First-principles data

| crystal | symmetry | system | lab value | theory | remark | result |
|---|---|---|---|---|---|---|
| zirconium germanate | No. 65 | - | ZrGeO4 (I41/a): highest zone-centre phonon = 802 cm⁻¹ (powder, Raman spectroscopy) | PET-OMAD-S (machine-learned potential) | without LO-TO splitting | highest Γ-point phonon frequency 775 cm^-1 |
| Al$_2$Mg$_2$S$_3$Te$_2$ | No. 164 | -1.6% biaxial strain in the (0001) plane | - | rVV10 | - | ΔE vs. the undeformed cell 4.411 meV/atom; average in-plane stress (tensile positive) -1.837 GPa |
| InSbSSe2 | P3m1 | - | - | HSE06+D3(BJ) | without LO-TO splitting | highest Γ-point phonon frequency 245 cm^-1 |
| 27R-silicon carbide | No. 160 | -3% uniaxial strain along [1-100] | unstrained SiC (27-layer polytype, R3m): volume = 10.34 Å³/atom (diffraction) | HSE06 | - | average volume per atom 10 Å³ per atom |
| AgIn$_3$Sb$_2$Te$_2$ | No. 115 | +1% biaxial strain in the (001) plane | - | r²SCAN | - | strain perpendicular to the (001) plane -1.207 % |
| In$_4$Pd$_3$Pt$_5$ | No. 2 | - | - | r²SCAN | - | avg. distance from Pt to its 12 NNs 2.870 Å |
| Sn2Sb3As3 | Fmm2 | - | - | r²SCAN | doubtful: the cell and its end members may not have kept one structure | energy of mixing ΔE$_{mix}$ (reference states: SnSb$_3$ and SnAs$_3$, both in space group Pmm2) -15.32 meV/atom |
| Ca$_4$S$_7$SeSn$_2$ | No. 6 | - | - | PBEsol | - | formation energy -1.4 eV/atom |
| ScGeTe3 | P-31m | - | - | rVV10 | doubtful: the gap is so narrow that the bands may be inverted | harmonic mean of the directional hole effective masses 0.246 mₑ |
| Zr3S3Se2Te | P3m1 | - | - | LDA (VWN) | - | calculated bandgap 0.0 eV |
| ScRuCo2C | P4/mmm | +1% biaxial strain in the (001) plane | - | PET-OMat-S (machine-learned potential) | - | wavenumber of the lowest-lying optical phonon at the Brillouin zone centre (negative if imaginary) 147.4 cm^-1 |
| Cu$_4$Si | No. 87 | +1.5% uniaxial strain along [001] | - | PET-MAD-S 1.6 (machine-learned potential) | - | ΔE vs. the undeformed cell 0.644 meV/atom; uniaxial stress (tension positive) 1.076 GPa |
| trigonal barium disilicide | - | at 1 GPa | - | TM | - | density of electronic states g(E) within roughly 0.2 eV on either side of the Fermi level 0.410 states/eV per atom; mean carrier speed at the Fermi energy 5.827 10⁵ m/s |
| AlAu$_4$Ca$_2$GaMg$_2$ | No. 21 | -1.5% biaxial strain in the (010) plane | - | PBEsol | - | average volume per atom 20 Å³ per atom |
| AgAl$_2$CoLa | No. 123 | - | - | SevenNet-l3i5 (machine-learned potential) | - | wavenumber of the lowest-lying optical phonon at the Brillouin zone centre (negative if imaginary) -118.4 cm^-1 |
| PbSe$_3$Sn$_2$ | No. 164 | - | - | PET-OMAD-S (machine-learned potential) | without LO-TO splitting | highest Γ-point phonon frequency 149 cm^-1 |